Crystal; Space group; Case; expt.; Theory; Remark; net magnetic moment μ [μ_B/atom]
TiZrCrRu; P4mm; -; -; PBEsol; -; 0.32
L12-ordered Ni3Co; -; +0.8% biaxial strain in the (001) plane; unstrained Ni3Co (alloy, Fm-3m): saturation moment per atom 0.9625 μB (magnetic induction); r²SCAN+rVV10; doubtful: the cells may be in different spin or electronic states, so their differences needn't come from the stated change; 1.05
NbVF6; I4/mmm; -0.5% uniaxial strain along [110]; -; PBEsol+SOC; -; 0.00
TaTi3CN3; P3m1; on the lattice of TaW3CN3; -; PBEsol; -; 0.08